Os₂ReS₄Cl₃ [I4/m]; PBE; volume 32.5 Å³ per atom
LiH₆AsO₆ [P2₁]; r2SCAN+rVV10; formation energy -1.33 eV per atom
CsAgLaCl₅ [Ima2]; r2SCAN+rVV10; volume 27.8 Å³ per atom
lanarkite-type Pb₂MoO₅; r2SCAN+U; formation energy -1.74 eV per atom; vs experiment: formation enthalpy = -1274 kJ/mol (298.15 K, solution calorimetry)
Ba₄Fe₄O₁₁ [C2/m]; r2SCAN; largest atomic moment 3.64 μB; magnetisation 0.00 T; lead of parallel spins over the best other order -142.1 meV per magnetic atom
TlFeF₄ [C2/c]; r2SCAN+U; largest atomic moment 4.03 μB; magnetisation 0.00 T; lead of parallel spins over the best other order -75 meV per magnetic atom
GaAl3As4 [P-4m2]; r2SCAN+rVV10; formation energy -0.56 eV per atom
Na₃BS₃ [P321]; PBE; volume 21.8 Å³ per atom; vs experiment: Na3BS3 (C2/c): volume = 20.90 Å³/atom (diffraction)
CsPbBr₃ [Cmcm]; r2SCAN+rVV10; formation energy -1.48 eV per atom
KAlF₄ [P4/mbm]; HSE06; calculated band gap 9.55 eV
Li₈Al₃Si₅ [P4̄3m]; PBE; formation energy -0.04 eV per atom
RbAgF5 [P21]; r2SCAN+rVV10; calculated band gap 0.98 eV
Y2Hg [Pnma]; r2SCAN; volume 27.7 Å³ per atom
PbSnSe₂ [Pmn2₁]; HSE06; calculated least direct gap 1.34 eV
Li₂BeSnSe₄ [Pc]; HSE06; calculated band gap 2.73 eV
Cs₂VF₆ [P6₃mc]; r2SCAN+rVV10; volume 18.3 Å³ per atom
BaGd₂PdO₅ [P4/mbm]; PBE; formation energy -2.63 eV per atom
AgLuTe₂ [R3m]; HSE06; calculated band gap 1.43 eV
EuNbN₂ [Fd3̄m]; r2SCAN; density 8.84 g/cm³; energy above competing phases 32 meV/atom; cohesive energy 5.86 eV/atom; states at Fermi level 0.47 per eV per atom
Rb₂MnTaS₄ [P4₂22]; r2SCAN+rVV10 (remark: the magnetic order is undecided); magnetic moment 0.50 μB per atom
BiZn₂O₂(PO₄) [Pnma]; r2SCAN; magnetic moment 0.00 μB per atom
CdPtF₆ [R3̄]; r2SCAN+rVV10; calculated band gap 2.89 eV
Ba3V2O8 [R-3m]; r2SCAN; density 5.16 g/cm³; energy above competing phases -141 meV/atom; cohesive energy 6.08 eV/atom; vs experiment: density = 5.14 g/cm³ (hexagonal, 298 K)
In(OH)₃ [R3c], compare: structure; PBE against the same structure; energy in PBE above the lower structure in its try's report 49 meV per atom
Lu3Pd3Tl2Ga [Amm2]; r2SCAN; density 11.98 g/cm³; energy above competing phases 4 meV/atom; cohesive energy 4.34 eV/atom; states at Fermi level 0.63 per eV per atom
MgCr4VS8 [P2/m]; r2SCAN; calculated band gap 1.05 eV
Li4TiS4 [I41/amd], no spin; r2SCAN+rVV10; volume 18.6 Å³ per atom
BaCa₆ [I4/mmm]; r2SCAN; calculated band gap 0.00 eV
Li₂Al₂SeSCl₄ [P2/c]; r2SCAN+rVV10; formation energy -1.71 eV per atom
K₂CoO₃ [Cmcm]; HSE06; formation energy -1.28 eV per atom
Pd₃Pt [I4/mmm]; r2SCAN; formation energy -0.02 eV per atom
CsBiF₄ [C222₁]; the learned potential PET-MAD, at its own relaxed structure and not DFT's; volume, as a learned potential alone relaxes it 19.61 Å³ per atom; formation energy, as a learned potential alone relaxes it -2.731 eV per atom; energy above rivals, as a learned potential alone relaxes it 38 meV per atom